Within SCAN, Al₃P₂As (space group P3m1) (+2.4% equibiaxial strain in (0001)) is found to have a mean atomic volume of 22.0 Å^3/atom.
K₂PdPbO₄ (space group I4̄m2) was studied in DFT (PBEsol), where its mean atomic volume equals 14.8 Å^3/atom.
Within rev-vdW-DF2, germanium(II) oxide (GeO) (space group Cmce) is found to have a mean atomic volume of 15.1 Å^3/atom.
Within vdW-DF, Li2TiMoO6 (space group P4/mmm) (at 5 GPa) is found to have a mean atomic volume of 11.5 Å^3/atom.
PbCdS2 (space group R-3m) was studied in AM05, where its mean atomic volume equals 22.7 Å^3/atom.
Within r2SCAN+rVV10, CsCl-type CoTi is found to have a mean atomic volume of 13.2 Å^3/atom.
Within DFT (PBE), PtPdSi (space group F4̄3m) is found to have a mean atomic volume of 15.7 Å^3/atom.
Within DFT (PBEsol), Tl₂KVF₆ (space group Fm3̄m) is found to have a mean atomic volume of 17.1 Å^3/atom.
Within DFT-LDA, SiSn (space group P6̄m2) is found to have a mean atomic volume of 25.8 Å^3/atom.
Within PET-OMat-S (machine-learned potential), MgAl₂CGe (space group P3m1) is found to have a mean atomic volume of 15.7 Å^3/atom.
ScSb₃Se₃Te₃ (space group Cm) was studied in PBE+D3(BJ), where its mean atomic volume equals 28.5 Å^3/atom.
Within DFT (PBEsol), Zn₅S₄Se (space group R3m) is found to have a mean atomic volume of 19.9 Å^3/atom.
Sr₂TiRuO₆ (space group I4/m) (+2.4% equibiaxial strain in (001)) was studied in SevenNet-0 (machine-learned potential), where its mean atomic volume equals 12.7 Å^3/atom.
Within PET-MAD-S 1.6 (machine-learned potential), ScVSi₂ (space group Pmn2₁) is found to have a mean atomic volume of 15.2 Å^3/atom.
Si₂CGe (space group P4̄m2) ([110] axis strained uniaxially by +2%) was studied in DFT (PBEsol), where its mean atomic volume equals 15.1 Å^3/atom.
Within RPBE, zinc-blende ZnSe (+1% equibiaxial strain in (001)) is found to have a mean atomic volume of 25.6 Å^3/atom. In experiments on unstrained ZnSe (F-43m), the volume is 22.55 Å³/atom (diffraction).
Sr2AuC (space group Cmcm) was studied in PET-MAD-S 1.6 (machine-learned potential) (remark: doubtful: it relaxed to a cell whose proportions differ from the given one's by over 8%), where its mean atomic volume equals 25.0 Å^3/atom.
Ag₈S (space group Immm) was studied in DFT (PBEsol), where its mean atomic volume equals 18.4 Å^3/atom.
pre-perovskite PTO (space group I4/m) was studied in DFT (PBEsol), where its mean atomic volume equals 14.5 Å^3/atom. Experimentally, PbTiO3 (I4/m) has a volume of 14.65 Å³/atom (293 K, diffraction).
Within DFT (PBE), TmCr5In (space group P63/mmc) is found to have a mean atomic volume of 15.6 Å^3/atom.
Within DFT (PBE), ScCr₄P₂ (space group P4₂/mnm) is found to have a mean atomic volume of 12.9 Å^3/atom.
Within GFN1-xTB (tight binding), Ga₂AlAs₃ (space group P3m1) (+0.8% equibiaxial strain in (0001)) is found to have a mean atomic volume of 23.5 Å^3/atom.
Within EAM (force field), CoFe (space group P2/c) is found to have a mean atomic volume of 11.4 Å^3/atom. In experiments on CoFe (Pm-3m), the volume is 11.66 Å³/atom (diffraction).
Within PBE+D3(BJ), InGa₂AlSe₄ (space group P3m1) is found to have a mean atomic volume of 25.6 Å^3/atom.